Compound	Space group	System	Theory	Remark	Result	observed
CuInSiTe4	I-4	temperature: 300, mass of: Te, mass: 32.1	Boltzmann equation in r2SCAN, with Te's mass set to 32.1	-	orientation-averaged phonon thermal conductivity at 300 K from the Boltzmann transport equation using r²SCAN and a modified mass for one element 5.71 W/mK; maximum directional κL at 300 K from the r2SCAN phonon Boltzmann transport equation with one element's mass modified 6.58 W/mK; lowest directional κL at 300 K (r2SCAN, phonon BTE, mass of one element altered) 5.28 W/mK; κ_lat anisotropy ratio (max/min) at 300 K from the r2SCAN phonon BTE with mass substitution on a single element 1.25; isotopically pure average lattice thermal conductivity at 300 K (r2SCAN, BTE, one element's mass changed) 5.75 W/mK; r²SCAN BTE mode-averaged phonon linewidth normalized by frequency at 300 K with mass substitution on one element 1.99 %	-
Ti2Si	I4/mcm	-	DFT-PBEsol	-	shear modulus 105 GPa; E 256 GPa	-
RbAuTe₂	P4/mbm	(201)-oriented surface	r2SCAN+rVV10	-	surface energy per unit area 0.3 J/m2	-
Cd₂ZnS₃	Imm2	(100)-oriented surface	DFT (r2SCAN)	-	ionization potential 6.2 eV	-
wurtzite CdO	P63mc	-	DD-r2SCANH with spin-orbit coupling	-	DD-r²SCANH Eg(min. direct) − Eg(fundamental) 0.00 eV	-
Sc₂TiO₅	Cmc2₁	temperature: 300, mass of: Sc, mass: 138.9	Boltzmann equation in r2SCAN, with Sc's mass set to 138.9	-	coherence fraction κC/(κP + κC) at 300 K from r2SCAN BTE calculations with one element's mass modified 5.69 %; four-phonon contribution to the total scattering rate of heat-carrying phonons at 300 K with one element's mass modified (BTE, r2SCAN) 6.1 %; phonon mean free path at 50% cumulative lattice thermal conductivity at 300 K (BTE, r2SCAN, one element's mass changed) 51.1 nm; BTE-calculated LTC along the a axis at 300 K using r2SCAN with one element assigned a different mass 8.72 W/mK; b-axis lattice thermal conductivity at 300 K (BTE, r2SCAN) with the atomic mass of one element changed 5.81 W/mK; κL along c at 300 K (r2SCAN BTE, mass of one atomic species changed) 8.24 W/mK	-
ordered CdTe₀.₂₅Se₀.₇₅	P4̄3m	-	r2SCAN+rVV10	-	bulk modulus B 51 GPa	-
BaTi6O13	P-1	gap: HSE06, wavelength: 589, thickness: 500	r2SCAN with independent particles and HSE06's gap, at long wavelengths	-	index of refraction n(λ → ∞) at the independent-particle level 2.261; Δn(ω→0) in the IPA 0.055	-
RuAs₁₂O₂₀	I23	-	DFT (r2SCAN)	-	ρ_calc 5.21 g/cm³; signed distance to the hull of all other phases (positive above) 241 meV per atom; atomisation energy per atom 3.97 eV atom⁻¹	-
ordered Hf₀.₇₅Ti₀.₂₅O₂	P1̄	-	HSE06, on the structure from r2SCAN	-	ε∞ (HSE06) 4.66	-
Ti₂ON₂	P1	(113̄)-oriented surface	DFT (r2SCAN)	-	surface energy per unit area 1.2 J/m2	-
MgGe₂O₅	Cmcm	-	DFT (r2SCAN)	-	a-axis lattice thermal conductivity at 300 K (r2SCAN, phonon BTE) 6.23 W/mK; component of the lattice thermal conductivity tensor along b at 300 K (DFT-r2SCAN, BTE) 7.00 W/mK; phonon thermal conductivity along the c axis at 300 K from r2SCAN Boltzmann transport calculations 7.16 W/mK; phonon mean free path at 50% cumulative lattice thermal conductivity at 300 K (BTE, r2SCAN) 48.9 nm; isotopically pure average lattice thermal conductivity at 300 K (r2SCAN, BTE) 6.85 W/mK; Γ_4ph/Γ_total of heat-carrying phonons at 300 K (r2SCAN, BTE) 8.7 %	-
stannite Ag2CdGeSe4	I-42m	-	hybrid DFT (HSE06)	-	formation enthalpy -0.4 eV atom⁻¹	-
LaB₂C₂	P4/mbm	-	DFT (r2SCAN)	-	calculated VBM–CBM gap 0.0 eV	-
TaMn₂Pd₉	P4/mmm	-	DFT (r2SCAN)	-	bulk modulus B 176 GPa	-
Y₃BiO₇	Cmcm	-	DFT (r2SCAN)	-	formation enthalpy -3.0 eV atom⁻¹	-
DyAgTe2	P-421m	-	HSEsol	4f moments left out	magnetic moment 0.0 μ_B/atom	-
Sc₆SiS₅	C2/m	(101̄)-oriented surface	DFT (r2SCAN)	-	E_vac − EF 3.0 eV	-
InTeS	P2₁/c	-	r2SCAN+rVV10, harmonic	-	lowest Γ-point optical phonon frequency (r2SCAN, negative if imaginary) -15 cm-1; highest q = 0 phonon frequency from the analytic part of the r2SCAN dynamical matrix 322 cm-1; r2SCAN frequency of the softest cell-doubling mode (imaginary shown as negative) -21 cm-1; softest unstable phonon frequency calculated with the r2SCAN functional (negative, or 0 if there is none) -21 cm-1; upper limit of the r2SCAN phonon spectrum 326 cm-1	-
SrMn₃Al₉	C2/m	-	DFT (r2SCAN)	-	ρ_calc 3.81 g/cm³; signed distance to the hull of all other phases (positive above) 31 meV per atom; atomisation energy per atom 3.61 eV atom⁻¹; density of states at the Fermi energy 0.38 per eV per atom	-
Sr₃Fe₂O₅	Immm	-	r2SCAN+U, with HSE06's ε∞	-	top of the phonon spectrum at Γ with the LO–TO correction applied 651 cm-1; greatest of the three principal refractive indices 2.23	-
WFe₂₂B₆	F4̄3m	-	DFT (r2SCAN)	-	ρ_calc 8.09 g/cm³; signed distance to the hull of all other phases (positive above) 43 meV per atom; atomisation energy per atom 5.21 eV atom⁻¹; density of states at the Fermi energy 0.59 per eV per atom	-
ordered W₀.₅Mo₀.₅	Fd3̄m	-	Ziman's formula (on r2SCAN's electron-phonon coupling, with PBEsol's spin-orbit correction)	-	r2SCAN phonon-limited temperature coefficient of resistivity α at 300 K with any correction for spin-orbit coupling 0.377 % per K	-
LaMnGaO5	Pbam	-	r2SCAN+U	without scattering by spins	r2SCAN+U phonon thermal conductivity in the a direction at 300 K from Boltzmann transport theory 11.95 W/mK; κ_lat,b (300 K, BTE, r²SCAN+U) 13.18 W/mK; c-axis lattice thermal conductivity at 300 K from the Boltzmann transport equation with r2SCAN+U 13.49 W/mK; maximum directional κL at 300 K from the r2SCAN+U phonon Boltzmann transport equation 13.49 W/mK; κl,avg (300 K, isotopically pure, BTE, r²SCAN+U) 12.96 W/mK	-
SrPo	Fm-3m	-	r2SCAN+rVV10	-	average volume per atom 40 Å³/atom	volume = 39.23 Å³/atom (diffraction)
BaCu₂Al₃	Cmcm	-	DFT (r2SCAN)	-	ρ_calc 5.02 g/cm³; signed distance to the hull of all other phases (positive above) -40 meV per atom; atomisation energy per atom 3.77 eV atom⁻¹; density of states at the Fermi energy 0.21 per eV per atom	-
LaI₂Br	Cmcm	(011)-oriented surface	r2SCAN+rVV10	perhaps lowered by a distortion	surface energy per unit area 0.2 J/m2	-
A15 Nb₃Au	-	-	r2SCAN, quasi-harmonic to first order	-	direction-averaged linear expansion coefficient αL(300 K) computed with the r2SCAN functional 8.3 ppm/°C; r²SCAN mean coefficient of linear thermal expansion (CLTE) between 300 and 1000 K 8.6 ppm/°C; Grüneisen γ (300 K, r²SCAN) 2.03; constant-volume thermal pressure coefficient at 300 K from the r2SCAN functional 4.74 MPa/K	-
SrTi₂Bi₂O	P4/mmm	-	r2SCAN+rVV10	-	magnetic moment 0.0 μ_B/atom	-
LiHgVO₄	Cmcm	-	r2SCAN+rVV10	-	magnetic moment 0.0 μ_B/atom	-
Mg₆IrBi₂	P6̄2m	-	DFT (r2SCAN)	-	magnetic moment 0.0 μ_B/atom	-
Ca₂Pd₂Ag	Immm	-	DFT (r2SCAN)	-	line resistivity at 8 nm linewidth and 300 K (square cross-section, r2SCAN with any spin-orbit coupling correction) 22.2 μΩ cm; r2SCAN Drude scattering time τ of electrons at 300 K, including any SOC correction 29.7 fs; ρph(77 K) from Ziman's formula (r2SCAN, with any SOC correction) 1.43 μΩ cm; plasma frequency (r2SCAN, with any SOC correction) 4.80 eV; r2SCAN phonon-limited temperature coefficient of resistivity α at 300 K with any correction for spin-orbit coupling 0.347 % per K; ratio of worst-direction to best-direction resistivity in r2SCAN, after any SOC correction 1.65	-